Static dielectric constant: theory against experiment

perovskite GdCrO3. Calculations give 17 with r²SCAN+U and HSE06. Experiment gives 27.1 (polycrystal, impedance spectroscopy).

monoclinic SrNb2O6. Calculations give 32 with DFT-r2SCAN and 30.1 with r²SCANh. Measurements give 20.1 (ceramic, microwave frequency) and 28 (polycrystal, 92% dense, 295 K, dielectric spectroscopy).

galena (PbS) (Fm-3m). Calculations give 114 with revPBE+D3, 193.4 with r²SCAN+rVV10, 141 with PBE+D3, 193 with r²SCAN and r²SCAN+rVV10 and 212 with r²SCAN+D3. In the lab it is 169 (rock salt), 175 (cubic) and 172 (300 K).

BaTm2CuO5 (Pnma). Calculations give 20.6 with DFT (LDA), 20.3 with DFT-PBEsol, 15.9 with r²SCAN+rVV10, with HSE06's ε∞, 20 with revPBE+D3 and 21.8 with DFT-PBE. Measurements give 12.8 (ceramic, microwave frequency).

villiaumite (NaF). Calculations give 4.551 with r²SCAN+D3(BJ)-ATM, 5.23 with DFT-HSE06, 4.64 with DFT (LDA), 4.68 with DFT-r2SCAN and 5.44 with DFT-PBE. In the lab it is 5.08 (298 K, at 5 kHz), 5.1 and 5.07 (rock salt).

Sn2P2S6 (Pc). Calculations give 23.8 with DFT-r2SCAN. Measurements give 300 (ferroelectric, single crystal, along x-axis, 298 K, eps11, at 1 kHz, brown crystal) and 230 (ferroelectric, single crystal, along x-axis, 298 K, eps11, at 1 kHz, nominally pure yellow crystal).

Zn4B6O13 (I-43m). Calculations give 7.33 with DFT-r2SCAN and 7.3 with r²SCAN+rVV10. Measurements give 7.24 (on a single crystal) and 6.8 (polycrystal, 293 K, impedance spectroscopy at 1 MHz).

CuBr2 (C2/m). Calculations give 7.06 with r²SCAN+rVV10 and HSE06. Experiment gives 8.1 (single crystal, along c, 80 K, capacitance at 100 kHz).

Ruddlesden–Popper Sr3Ti2O7 (I4/mmm). Calculations give 160.9 with DFT-HSE06, 131.1 with DFT-r2SCAN, 172.5 with PBE0, 117.6 with r²SCANh and 130.7 with DFT-PBEsol. In the lab it is 57.9 (Ruddlesden-Popper n=2, ceramic, 300 K, dielectric measurement) and 58 (ceramic, microwave frequency).

cubic ZrV2O7 (Pa-3). Calculations give 16.8 with DFT-r2SCAN and 17.8 with DFT-HSE06. Experiment gives 15.8 (298 K, above 10 MHz, ceramic with some porosity).

ZnMoO4 (P-1). Calculations give 9.1 with DFT-HSE06, 9.07 with PBE0, 9.12 with DFT-PBEsol, 9.11 with DFT (LDA) and 8.5 with DFT-r2SCAN. Measurements give 8.67 (ceramic, microwave frequency).

monoclinic WO3 (P21/c). Calculations give 86.7 with DFT-r2SCAN and 77.3 with r²SCAN+U. In the lab it is 300.

MgCr2O4 (Fd-3m). Calculations give 8.7 with r²SCAN+U, with HSE06's ε∞ and 9.26 with PBEsol+U. Measurements give 10 (spinel).

T′-Nd2CuO4 (I4/mmm). Calculations give 15.1 with HSE06+D3, 16.3 with r²SCAN, with HSE06's ε∞, 16.7 with DFT-HSE06, 16.4 with r²SCAN+U, with HSE06's ε∞ and 16.5 with PBE0. In the lab it is 19.3 (single crystal, in the basal plane, 300 K, infrared reflectance).

kieserite (MgSO4·H2O). Calculations give 5.8 with DFT-r2SCAN. Experiment gives 8.2 (kieserite, natural mineral).

chalcopyrite AgInSe2. Calculations give 11.4 with DFT-r2SCAN. Experiment gives 10.73 (chalcopyrite, along c) and 11.94 (in the basal plane, 300 K, infrared reflectivity).